According to r²SCAN, a (001)-oriented Y2C surface (Fd-3m, cubic) (5.1 Å film) has a work function of 2.80 eV. In experiments on Y2C (R-3m), the work function is 2.9 eV (polycrystal, photoelectron spectroscopy).

At the PBEsol level, a (10-10)-oriented CrAgTe2 surface (R-3m, rhombohedral) (5.7 Å film) shows a work function of 4.86 eV.

According to PBEsol, a (11-20)-oriented ZnNiIrBa surface (R3m, rhombohedral) (8.5 Å film) has a work function of 3.44 eV.

According to PBEsol, a (100) film of TaWAu (about 8 Å thick, with Ag for the outermost Au) has a work function of 4.19 eV.

At the PBEsol level, the (100) surface of Hf2TiGe2 (P4/mbm) (10.3 Å film) shows a work function of 3.88 eV.

At the HSE12 level, a (100)-oriented NiLaSrO4 surface (I4mm, tetragonal) (5.7 Å film) (remark: doubtful: this k-mesh is coarse for a metal) shows a work function of 4.68 eV.

According to HSE06, the (11-20) surface of HfNbInC (P-3m1) (4.8 Å film) has a work function of 3.77 eV.

According to HISS, a (10-11)-oriented Ag2Ti surface (P6/mmm, hexagonal) (6.7 Å film) has a work function of 4.29 eV.

According to PBEsol, a sheet of VTi2HfSe8 has a work function of 5.36 eV.

At the HSE06 level, a sheet of AgP2F12 shows a work function of 10.35 eV.

At the LDA level, a (110)-oriented AlZnCoRh surface (F-43m, cubic) (10.3 Å film) shows a work function of 5.04 eV.

According to r²SCAN, a (100)-oriented Pd4La2P3 surface (I-4m2, tetragonal) (4.2 Å film) has a work function of 3.87 eV.